Calculated properties

Within SevenNet-l3i5 (machine-learned potential), S substituting for O in Sr2MgReO6 [Fm-3m] (1 in 24) is found to have a substitution energy E_sub of 3.58 eV.
Within LAK, Al4 Ir2 Ni1 Ru1 [R-3m] (remark: doubtful: it includes the strain energy of another functional's geometry) is found to have a formation energy from the elements of -0.94 eV/atom.
Within DFT-LDA, a two-dimensional (2D) nanosheet of ordered Zr0.5Ti0.5S3 (remark: doubtful) is found to have an E_vac − E_VBM of 5.95 eV.
NiPt2Fe3 [C2/m] was studied in DFT (PBE), where its ρ_calc equals 12.87 g/cm³, its average nearest-neighbor distance equals 2.622 Å, its unit cell dimension a equals 4.610 Å, its unit-cell parameter b equals 7.990 Å, its lattice constant c equals 4.580 Å and its angle between the a and c axes of the conventional cell equals 109.5 degrees.
A two-dimensional (2D) nanosheet of tungsten(VI) sulfide [P4/ncc] (1 layer) was studied in hybrid DFT (HSE06), where its E_vac − E_VBM equals 6.19 eV.
Within DFT (PBEsol), Lu2CoAl8 [Cmmm] is found to have a density of electronic states g(E) within roughly 0.4 eV on either side of the Fermi level of 0.308 states/eV per atom.
Within DFT (r2SCAN), the Mg2 O3 Zn1 (0 0 1) surface [Immm] (9.1 Å film) is found to have an electron affinity of 2.68 eV.
The point defect Ta_W in ordered W0.5Mo0.5Se2 [P-6m2] (1 in 4) was studied in DFT-LDA (remark: doubtful: it includes the strain energy of another functional's geometry), where its substitution energy E_sub equals -0.60 eV.
The neutral point defect V_Zn (site 3 of 3) in ordered Cd0.4Zn0.6S0.8Se0.2 [Cm] (30-atom cell) was studied in DFT (PBE), where its theoretical largest energy gap near the Fermi level equals 1.185 eV and its theoretical E_gap (HOMO-LUMO) equals 0.000 eV.
Within DFT-LDA, molybdomenite (lead(II) selenite) is found to have an electron effective mass of 0.50 m₀.
Within DFT-LDA, a two-dimensional (2D) nanosheet of hafnium(IV) telluride [P-3m1] (3 layers) is found to have a work function Φ of 5.02 eV.
t-zirconium(IV) oxide was studied in rigid-ion Morse (force field) (remark: doubtful: this method may have relaxed the cell to another structure than the given one), where its cell volume per atom equals 11.0 Å^3/atom. In experiments on ZrO2 (P42/nmc), the volume is 11.16 Å³/atom (diffraction).